Computed values

Within PBEsol+SOC, As1 C2 Se1 Ti4 (P6̄m2, no. 187) is found to have a calculated energy gap of 0.00 eV.
Cd1 Na6 Sn2 (C2/m, no. 12) (-1% isotropic strain within the (100) plane) was studied in AM05, where its near-Fermi-level density of states (DOS, window half-width ≈ 0.2 eV) equals 0.159 states/eV per atom.
YSc2Al2N5 (R3m) was studied in r²SCAN, where its calculated energy gap equals 0.56 eV.
Within GGA-PBEsol, UPdIn (P-62m) is found to have a V/N of 20.9 Å³/atom.
Hg2Zn5Te7 (I-4m2) was studied in HSE12s+SOC, where its calculated energy gap equals 1.02 eV.
Within HSE, Hg1 K2 Si1 Te4 (I4̄2m, no. 121) (uniaxial strain ∥ [001]: +1.5%, transverse dimensions constant) is found to have an average electron effective mass of 0.36 m₀.
Hf1 Mo1 Si4 Ti4 (P4/m, no. 83) (+2.4% [110] uniaxial strain) was studied in MACE-MPA-0 (machine-learned potential), where its strain-induced change in total energy equals 6.182 meV per atom and its longitudinal stress in uniaxial tension (+) or compression (−) equals 5.296 GPa.
Ba2 Cr1 Nb1 O6 (Fm3̄m, no. 225) (+0.8% [111] uniaxial strain) was studied in r2SCAN+rVV10 (remark: not the ground state; doubtful), where its hole effective mass (harmonic mean over directions) equals 2.892 m₀.
Ag2 Mo5 (C2/m, no. 12) was studied in HSE, where its near-Fermi-level density of states (DOS, window half-width ≈ 0.2 eV) equals 0.510 states/eV per atom.
Within MACE-MPA-0 (machine-learned potential), Bi2 Ho1 I1 O4 (P4/mmm, no. 123) is found to have a V/N of 18.6 Å³/atom. As measured, it has a volume of 18.15 Å³/atom (diffraction).
InAl2NAs2 (P3m1) was studied in r²SCAN, where its a-axis lattice constant equals 3.799 Å, its c-axis length equals 19.23 Å, its volumetric mass density equals 4.597 g cm⁻³ and its average distance from each atom to its closest neighbor equals 2.260 Å.
Ag3 As1 O3 (R3c, no. 161) (-0.75% isotropic strain within the (0001) plane) was studied in r²SCAN, where its out-of-plane strain ε⊥ for the (0001) orientation equals 0.801 %.